Calculated properties

EAM (force field) predicts that TaWMo2 [P2/m] (-1% biaxial strain in the (001) plane) has a volume of 16.0 Å³ per atom.
Experimentally, HfO2 (P21/c) has a volume of 11.53 Å³/atom (diffraction). r2SCAN predicts that rutile HfO2 [P42/mnm] has a volume of 12.4 Å³ per atom.
PBEsol gives Bi1 Ge1 Sc1 Te4 [I4̄m2] (uniaxial [001] strain of +1%) a volume of 30.9 Å³ per atom.
PET-MAD-S 1.6 (machine-learned potential) gives Li2La2Ti3Se10 [I4/mmm] (at 4 GPa) a volume of 21.3 Å³ per atom.
PBE+U predicts that Ca1 Hf1 O8 V2 [I4̄m2] has a volume of 12.9 Å³ per atom.
PBEsol gives Ag2H2OSe [Pm] a volume of 14.6 Å³ per atom.
PBEsol gives HfZrCrN3 [P3m1] (+0.75% uniaxial strain along [1-100]) a volume of 10.5 Å³ per atom.
When FeB (Pnma) is measured, the volume is 8.23 Å³/atom (300 K, diffraction). PBEsol gives β-iron monoboride [Pnma] a volume of 8.0 Å³ per atom.
GFN1-xTB (tight binding) predicts that As5 Ga5 In1 N1 [P3m1] has a volume of 22.1 Å³ per atom.
rev-vdW-DF2 predicts that Pt1 S1 Se3 Ti1 [P3m1] has a volume of 21.5 Å³ per atom.
PET-OMat-S (machine-learned potential) predicts that Rb2PtGe2 [P-3m1] has a volume of 43.4 Å³ per atom.
Experimentally, ZnS (16-layer polytype, P63mc) has a volume of 19.78 Å³/atom (diffraction). SevenNet-0 (machine-learned potential) gives ZnS [P63mc] a volume of 20.2 Å³ per atom.
PBEsol predicts that Au2 Co1 Cu1 [C2/m] (P = 12 GPa) has a volume of 13.5 Å³ per atom.
In the lab, unstrained WSe2 (P63/mmc) shows a volume of 20.26 Å³/atom (diffraction). MACE-MPA-0+D3(BJ) (machine-learned potential) predicts that 2H-tungsten diselenide [P6₃/mmc] (biaxially strained by +2% in the (0001) plane) has a volume of 21.3 Å³ per atom.
PBEsol gives SnSiO4 [F-43m] a volume of 22.4 Å³ per atom.
PBEsol+D3 predicts that BaZnSe2 [P3m1] (at 1 GPa) has a volume of 30.2 Å³ per atom.
rev-vdW-DF2 gives Bi2 Ge1 Sn1 Te5 [R3m] a volume of 33.1 Å³ per atom.
EAM (force field) gives Al8 Cu2 Ni1 Ti1 [P422] (biaxially strained by +1.2% in the (110) plane) a volume of 16.8 Å³ per atom.
revPBE gives Pd1 Si1 Ti1 [F222] a volume of 15.5 Å³ per atom.
Experimentally, CuInO2 (R-3m) at ambient pressure has a volume of 13.60 Å³/atom (diffraction). SevenNet-0 (machine-learned potential) predicts that copper indium oxide [P4mm] (P = 3 GPa) (remark: doubtful) has a volume of 11.4 Å³ per atom.
In the lab, MnNi (P4/mmm) shows a volume of 11.89 Å³/atom (diffraction). PBEsol gives MnNi [Amm2] a volume of 10.7 Å³ per atom.
optB88-vdW predicts that Mo1 N2 Nb1 [P6̄m2] has a volume of 10.7 Å³ per atom.
Experiment gives NbO2 (I41/a) a volume of 11.71 Å³/atom (diffraction). SevenNet-0 (machine-learned potential) gives NbO2 [I4/mmm] a volume of 14.4 Å³ per atom.
PBE predicts that C1 Hf1 N4 Ti4 [R3m] has a volume of 10.2 Å³ per atom.
Measurements on Fe (Im-3m) find a volume of 11.77 Å³/atom (300 K, diffraction). PW91 predicts that double hexagonal close-packed iron (remark: doubtful) has a volume of 10.2 Å³ per atom.
PBE gives C1 N1 Nb2 [Cmmm] (Cmmm configuration) a volume of 11.1 Å³ per atom.
PBEsol gives SnHfS4 [Cmmm] a volume of 22.5 Å³ per atom.
PBEsol predicts that ZrHf3Si2Ge2 [Pmm2] has a volume of 17.9 Å³ per atom.
r2SCAN gives Hf2CSi [Pmmn] a volume of 15.6 Å³ per atom.
Experimentally, TiRu (Pm-3m) has a volume of 14.42 Å³/atom (diffraction). AM05 predicts that B2 TiRu [Pm-3m] has a volume of 14.1 Å³ per atom.
LAK gives C1 Mo1 N1 Zr1 [R3m] a volume of 11.6 Å³ per atom.
PBE gives As1 Ba1 Ni1 [P2₁3] a volume of 23.6 Å³ per atom.